compound & symmetry & case & theory & remark & E_f [eV/atom] & measured \\
\hline
InO₂W & R3̄m, no. 166 & - & r2SCAN meta-GGA & doubtful: it includes the strain energy of another functional's geometry & -1.20 & - \\
Bi₆S₂Se₃Te₄ & Cm, no. 8 & - & PBE+D3(BJ) & - & -0.33 & - \\
ordered HgSe₀.₅Te₀.₅ & P3m1, no. 156 & - & PET-OMat-S (machine-learned potential) & - & -0.16 & - \\
AlGaIn₂Sb₄ & Pm, no. 6 & - & DFT (PBE) & doubtful: it includes the strain energy of another functional's geometry & -0.14 & - \\
B₂Ga₃InN₆ & P3m1, no. 156 & - & SCAN & doubtful: it includes the strain energy of another functional's geometry & -0.27 & - \\
Hf₂N₅Ti₂V & Imm2, no. 44 & - & DFT (PBEsol) & - & -1.71 & - \\
Nb₂TaTi & Pmmm, no. 47 & - & LAK & doubtful: it includes the strain energy of another functional's geometry & 0.12 & - \\
Cr4SeTe3 & P4mm & - & PBE+D3(BJ) & not the ground state & -0.02 & - \\
Ga₂LaO₆Y & P4/mmm, no. 123 & - & DFT (PBEsol) & doubtful: it includes the strain energy of another functional's geometry & -2.78 & - \\
Sn2HfSiO8 & C2 & - & MACE-MPA-0+D3(BJ) (machine-learned potential) & - & -2.32 & - \\
Ca2HfZrO6 & Fm-3m & - & SevenNet-l3i5 (machine-learned potential) & - & -3.16 & - \\
AlGaIn₂S₆ & R3, no. 146 & R3 ordering, 50% unlike pairs & DFT (PBEsol) & - & -0.69 & - \\
FeNS₂Sr & P4/mmm, no. 123 & - & DFT (PBE) & - & -0.51 & - \\
GeN₈Pb₃Si₂ & Pm, no. 6 & - & PET-MAD-S 1.6 (machine-learned potential) & - & 0.19 & - \\
C₂Li₃Si & Imm2, no. 44 & - & PET-MAD-S 1.6 (machine-learned potential) & - & 0.26 & - \\
AlO₃Y & Imma, no. 74 & - & r2SCAN meta-GGA & - & -3.62 & AlO3Y (perovskite, Pnma): formation enthalpy -1813.4 kJ/mol (298 K) \\
As₃BiFe₄Li₄ & P4mm, no. 99 & FM state & DFT (PBEsol) & - & -0.32 & - \\
AsClN₂Zr & I4̄m2, no. 119 & - & r2SCAN meta-GGA & - & -0.37 & - \\
Au4Si3 & R-3m & - & PBE+D3(BJ) & - & 0.12 & - \\
BaS₃Zr & P6₃/mmc, no. 194 & - & r2SCAN+SOC & doubtful: it includes the strain energy of another functional's geometry & -2.09 & - \\
AlO₆Sc₃ & R3̄, no. 148 & - & LAK & doubtful: it includes the strain energy of another functional's geometry & -3.68 & - \\
CsCl-type AlRh & - & - & DFT (PBEsol) & - & -1.09 & formation enthalpy -212.7 kJ/mol, or -1.102 eV/atom (powder, direct synthesis calorimetry) \\
SrCaAsI & Pmm2 & - & PBEsol+D3(BJ) & - & -1.18 & - \\
1T-CrSe₂ & - & - & DFT-LDA & doubtful: it includes the strain energy of another functional's geometry & -0.37 & - \\